First-principles data

B20 RuGe (space group P2_13, No. 198)
functional: GGA-PBEsol
formation energy: -0.32 eV atom⁻¹

Pb2SiGe3 (space group P3m1), +3% biaxial strain in the (0001) plane
functional: GGA-PBE
a-axis length: 4.463 Å
c: 10.60 Å
mass per unit volume: 5.997 g/cm3
⟨dNN⟩: 2.653 Å
shortest bond length from Pb to its first coordination sphere: 2.732 Å
maximum first-shell bond length around lead: 2.769 Å

Nb-Rh compound NbRh (space group Pmma, No. 51)
functional: GGA-PBEsol
average DOS within approximately ±0.2 eV of the Fermi level: 1.011 states/eV per atom
avg. Fermi velocity vF: 4.035 10⁵ m/s

Li2TiWO6 (lithium titanium tungsten oxide) (space group R3, No. 146)
functional: PET-OMat-S+D3(BJ) (machine-learned potential)
remark: without LO-TO splitting
maximum zone-center phonon frequency (no LO-TO splitting): 883 cm⁻¹

HfNbCN (space group C2, No. 5)
functional: SevenNet-l3i5 (machine-learned potential)
formation energy: -1.12 eV atom⁻¹

RbO4Cl (space group F-43m, No. 216)
functional: LDA
average volume per atom: 16.5 Å3/atom
measured: volume 18.65 Å³/atom (diffraction)

Sr2OI2 (space group Cmmm)
functional: LAK
electron effective mass: 0.65 m_0

ordered Pd2Ge0.25Si0.75 (space group Pm, No. 6)
functional: PET-OMat-S (machine-learned potential)
bulk elastic modulus: 162 GPa

ordered Ta0.5Nb0.5C (space group P-6m2, No. 187)
functional: MACE-MPA-0 (machine-learned potential)
remark: without LO-TO splitting
maximum zone-center phonon frequency (no LO-TO splitting): 479 cm⁻¹

ordered Sn0.375Si0.625 (space group P3m1, No. 156), same cell size and shape as Ge3Si5
functional: GGA-PBE
average DOS within approximately ±0.2 eV of the Fermi level: 0.114 states/eV per atom

LiBiWO6 (lithium bismuth tungsten oxide) (space group Imma, No. 74), same cell size and shape as LiSbWO6
functional: r²SCAN
electron effective mass: 0.85 m_0

CsAg4Se3 (cesium silver selenide) (space group P4/mmm, No. 123)
functional: PET-OMAD-S (machine-learned potential)
polycrystalline shear modulus in the Voigt-Reuss-Hill approximation: 9.89 GPa
Hill-averaged Young's modulus: 27.06 GPa
elastic tensor component C11: 46.76 GPa
elastic tensor component C12: 27.61 GPa
elastic tensor component C13: 29.62 GPa
elastic tensor component C33: 40.16 GPa

Sn6SSe2Te3 (space group C2/m, No. 12), (001) plane strained biaxially by +2%, remaining dimensions unchanged
functional: LDA
strain energy per atom: 8.339 meV atom⁻¹
average of the two in-plane principal stresses (tension taken as positive): 2.318 GPa

Ti (space group Fm-3m, No. 225)
functional: LDA
bulk elastic modulus: 121 GPa
measured: Ti (α (hcp), P63/mmc): bulk modulus 105.1 GPa

AlN (space group F-43m)
functional: PBE0@PBE
calculated band gap: 5.24 eV
measured: band gap 5.34 eV (zinc blende, indirect)

KCuCl3 (potassium copper chloride) (space group Pm-3m, No. 221)
functional: LAK
average volume per atom: 22.7 Å3/atom
measured: KCuCl3 (P21/c): volume 24.06 Å³/atom (diffraction)

K2PtBr4 (potassium platinum bromide) (space group P4/mmm, No. 123)
functional: GGA-PBE
a-axis length: 7.499 Å
c: 4.481 Å
mass per unit volume: 3.907 g/cm3
⟨dNN⟩: 2.754 Å
shortest bond length from Br to its first coordination sphere: 2.466 Å
maximum first-shell bond length around bromine: 2.466 Å
measured: a = 7.35, c = 4.326 Å (cell quoted from ICSD 6063)

Ti5WC3 (titanium tungsten carbide) (space group Cm, No. 8)
functional: GGA-PBEsol
shortest bond length from C to its first coordination sphere: 2.046 Å
maximum first-shell bond length around carbon: 2.129 Å

CrNiSTe (space group P3m1, No. 156)
functional: GGA-PBE
remark: doubtful: the run may have ended in a false, metastable or unconverged electronic or spin state
average DOS within approximately ±0.2 eV of the Fermi level: 1.666 states/eV per atom
avg. Fermi velocity vF: 1.363 10⁵ m/s
highest spin moment of any atom: 0.000 Bohr magnetons

Ca2Mn2N (calcium manganese nitride) (space group P4/mmm, No. 123), ε_biax = +1% in the (001) plane
functional: HSE
calculated band gap: 0.00 eV

ordered Ge0.75Si0.25 (space group P6_3mc, No. 186)
functional: GFN1-xTB (tight binding)
average volume per atom: 23.7 Å3/atom

HfGeSi2O8 (space group Pmmm, No. 47), uniaxially strained by +3.6% along [100]
functional: PET-OMAD-S (machine-learned potential)
strain energy per atom: 13.91 meV atom⁻¹
σ_uniaxial (tensile > 0): 12.96 GPa

HfSnSe4 (hafnium tin selenide) (space group P-3m1, No. 164), 1.5 GPa
functional: PBE+D3(BJ)
ΔV/V: -3.996 %

cubic SrTiO3, 3 GPa
functional: PET-OMAD-S+D3(BJ) (machine-learned potential)
average volume per atom: 11.4 Å3/atom
measured: SrTiO3 (Pm-3m) at ambient pressure: volume 11.91 Å³/atom (diffraction)